At the r²SCAN level, the magnesium zinc silicide MgZnSi (No. 194) shows a formation energy of -0.01 eV per atom.

At the TM level, Ag4 La3 O4 S4 Sb1 (No. 107) (remark: doubtful: it includes the strain energy of another functional's geometry) shows a formation energy of -1.76 eV per atom.

According to GGA-PBEsol, U3Si (Pm-3m) has a formation energy of -0.21 eV per atom. When U3Si (I4/mcm) is measured, the formation enthalpy is -105 kJ/mol (at 298 K, by calorimetry).

According to r²SCAN, C5 Si2 Ta2 W1 (No. 156) (remark: doubtful: it includes the strain energy of another functional's geometry) has a formation energy of 0.05 eV per atom.

According to GGA-PBEsol, TaTiVMo5 intermetallic (No. 107) has a formation energy of -0.12 eV per atom.

According to r²SCAN, HfTiNbGa (P4mm) has a formation energy of -0.28 eV per atom.

According to rMS-RPBEl, Al2 Mg1 Si1 Zn1 (No. 107) (remark: doubtful: it includes the strain energy of another functional's geometry) has a formation energy of 0.03 eV per atom.

At the revTPSS level, Sc2AsSb (Fd-3m) (remark: doubtful: it includes the strain energy of another functional's geometry) shows a formation energy of -1.23 eV per atom.

At the rSCAN level, ScFeO3 (R-3c) (remark: doubtful: it includes the strain energy of another functional's geometry) shows a formation energy of -2.57 eV per atom.

At the vdW-DF2 level, Ti2NbHfSi4 (Pmmm) shows a formation energy of -0.17 eV per atom.

At the r²SCAN level, Ba2Cu2HfS5 (C2/m) shows a formation energy of -1.68 eV per atom.

According to r2SCAN+rVV10, BaTeCl (C2/m) (remark: doubtful: it includes the strain energy of another functional's geometry) has a formation energy of -2.18 eV per atom.

At the PET-OMat-S (machine-learned potential) level, BaLa2Cu (R-3m) (remark: doubtful: it relaxed to a cell whose proportions differ from the given one's by over 8%) shows a formation energy of 0.09 eV per atom.

At the GGA-PBEsol level, HgMoO4 (C2/c) shows a formation energy of -1.51 eV per atom.

According to HSE, Co7Sn3 (C2/m) (remark: doubtful: it includes the strain energy of another functional's geometry) has a formation energy of 0.06 eV per atom.

At the GGA-PBEsol level, Ca3Mn2FeO9 (P3m1) shows a formation energy of -2.18 eV per atom.

At the HSE level, Pb1 Se2 Sn3 Te2 (No. 42) (remark: doubtful: it includes the strain energy of another functional's geometry) shows a formation energy of -0.36 eV per atom.

At the AM05 level, Ba1 Li2 S1 Se2 Si1 Te1 (No. 8) shows a formation energy of -1.22 eV per atom.

At the PET-OMat-S (machine-learned potential) level, Cd3Mg5Se4Te4 (R3m) shows a formation energy of -0.85 eV per atom.

According to PET-MAD-S 1.6 (machine-learned potential), WMo2Al8 intermetallic (No. 12) has a formation energy of -0.31 eV per atom.

According to GGA-PBEsol, ordered Zn0.25Cd0.75Se0.25Te0.75 (No. 160) has a formation energy of -0.38 eV per atom.

According to r²SCAN, MnCo3Ga2 intermetallic (No. 164) has a formation energy of -0.25 eV per atom.

According to RPA@r2SCAN, the sodium lanthanum bismuth selenide Na2LaBiSe4 (No. 10) (remark: doubtful: it includes the strain energy of another functional's geometry) has a formation energy of -1.39 eV per atom.

At the SevenNet-l3i5 (machine-learned potential) level, ordered Al0.5Ga0.5B2 (No. 70) shows a formation energy of 0.16 eV per atom.

According to r2SCAN+D3(BJ), V2SnPt2S10 (Cm) has a formation energy of -0.74 eV per atom.

At the mBEEF level, BaPd5 (F-43m) (remark: doubtful: it includes the strain energy of another functional's geometry) shows a formation energy of -0.19 eV per atom.

According to LDA, Rb3 Sb1 Se1 Te3 (No. 160) has a formation energy of -0.69 eV per atom.

According to HSE, SnAs4Se7 (P-3m1) (remark: doubtful: it includes the strain energy of another functional's geometry) has a formation energy of -0.08 eV per atom.

According to LDA, the silver zinc tin sulfide Ag2ZnSnS4 (No. 121) (remark: doubtful: it includes the strain energy of another functional's geometry) has a formation energy of -0.42 eV per atom.

At the LDA+SOC level, the calcium lanthanum selenide CaLa3Se4 (No. 65) (remark: doubtful: it includes the strain energy of another functional's geometry) shows a formation energy of -2.03 eV per atom.

According to HSE, Hf1 S7 Se3 Sn4 (No. 156) (remark: doubtful: it includes the strain energy of another functional's geometry) has a formation energy of -0.64 eV per atom.

At the r²SCAN level, Hg3S2Se (P63mc) (remark: doubtful) shows a formation energy of -0.20 eV per atom.